Sr3WS6 (C2/m) was studied in HSE06 (remark: doubtful: it includes the strain energy of another functional's geometry), where its formation energy from the elements equals -1.35 eV/atom.
Within PBEsol, tetragonal intermetallic CoNiIn12 (I4/mmm, #139) (+1.5% biaxial strain in the (110) plane, other dimensions held) (remark: doubtful) is found to have a ΔE vs. the undeformed cell of 3.863 meV atom⁻¹.
Within PBEsol, brownmillerite Sr2In2O5 (Ima2) (-1.5% uniaxial strain along [010]) (remark: doubtful) is found to have a directionally averaged hole effective mass (harmonic mean) of 0.714 m_0.
Within PET-OMAD-S (machine-learned potential), TiNiCu2 (P21/m) (+1% biaxial strain in the (001) plane) is found to have a cell volume per atom of 12.3 Å³ per atom.
Within Stillinger-Weber (force field), trigonal HgS2TeZn2 (P3m1, #156) (remark: without LO-TO splitting) is found to have a highest optical phonon frequency at Γ of 442 cm^-1.
monoclinic Au2GeSe3 (Cm, #8) was studied in PBEsol, where its average of the 4 shortest interatomic distances from the Au site equals 2.677 Å.
Within revPBE0, orthorhombic Hg3MgS2Se2 (Fmm2, #42) is found to have a calculated minimum direct band gap of 1.688 eV.
Within r2SCAN, tetragonal intermetallic Ti8CoPd3 (P4/mmm, #123) is found to have a density of states N(E) averaged over approximately EF ± 0.4 eV of 0.683 states/eV per atom, a spin polarisation near the Fermi level of 2.55 % and a largest single-site spin moment (m_max) of 1.190 Bohr magnetons.
monoclinic HfV2SnS8 (hafnium vanadium tin sulfide) (P2/m, #10) (no spin) was studied in r2SCAN, where its density of states N(E) averaged over approximately EF ± 0.4 eV equals 0.629 states/eV per atom.
tetragonal intermetallic CuAuLi8 (I41/a, #88) (+1% biaxial strain in the (001) plane) was studied in WC, where its density of states N(E) averaged over approximately EF ± 0.4 eV equals 0.372 states/eV per atom.
Au7Cu (Fmmm) was studied in LDA, where its calculated energy band gap equals 0.00 eV.
trigonal Tl2LiTiCl6 (thallium lithium titanium chloride) (P-3m1, #164) was studied in optB88-vdW, where its magnetic moment equals 0.10 Bohr magnetons per atom.
H4GeNCl3 (R3) was studied in HSE06+D3, where its cell volume per atom equals 18.4 Å³ per atom.
ScCrB4 (Cmmm) was studied in PET-OMat-S (machine-learned potential), where its formation energy from the elements equals -0.70 eV/atom.
Within optPBE-vdW, monoclinic FeV2S6 (iron vanadium sulfide) (C2/m, #12) is found to have a calculated energy band gap of 0.00 eV.
monoclinic Sr3Ga2As4 (strontium gallium arsenide) (C2/c, #15) (+1.6% biaxial strain in the (100) plane) was studied in HSE06, where its cell volume per atom equals 27.7 Å³ per atom.
Within PBEsol, hexagonal tantalum diboride (-0.5% uniaxial strain along [0001]) is found to have a cell volume per atom of 9.0 Å³ per atom. Experimentally, unstrained TaB2 (P6/mmm) has a volume of 8.81 Å³/atom (diffraction).
monoclinic CaCoF5 (calcium cobalt fluoride) (C2/m, #12) (-2% biaxial strain in the (001) plane) was studied in MACE-MPA-0 (machine-learned potential), where its cell volume per atom equals 15.1 Å³ per atom.
Within r2SCAN+rVV10, monoclinic Pt2TaS6 (platinum tantalum sulfide) (C2/m, #12) is found to have a formation energy from the elements of -0.68 eV/atom.
Within PBEsol, tetragonal Ti2CrN3 (titanium chromium nitride) (I4/mmm, #139) is found to have a magnetic moment of 0.32 Bohr magnetons per atom.
Within AM05, cubic AuPbSb (gold lead antimonide) (F-43m, #216) (on the lattice of AuSnSb) is found to have a density of states N(E) averaged over approximately EF ± 0.2 eV of 0.299 states/eV per atom and a mean magnitude of the group velocity on the Fermi surface of 7.270 10⁵ m/s.
Within r2SCAN, rhombohedral Ta3WB3 (tantalum tungsten boride) (R3m, #160) (+1.5% uniaxial strain along [0001]) is found to have a density of states N(E) averaged over approximately EF ± 0.2 eV of 0.384 states/eV per atom, a ΔE vs. the undeformed cell of 2.545 meV atom⁻¹ and an axial stress under uniaxial loading (tensile positive) of 4.471 GPa.
Within r2SCAN, cubic intermetallic VReFe4 (F-43m, #216) is found to have a formation energy from the elements of 0.10 eV/atom.
Within optB88-vdW, orthorhombic intermetallic Rh3Pt4 (Immm, #71) (at 8 GPa) is found to have a density of states N(E) averaged over approximately EF ± 0.2 eV of 1.743 states/eV per atom.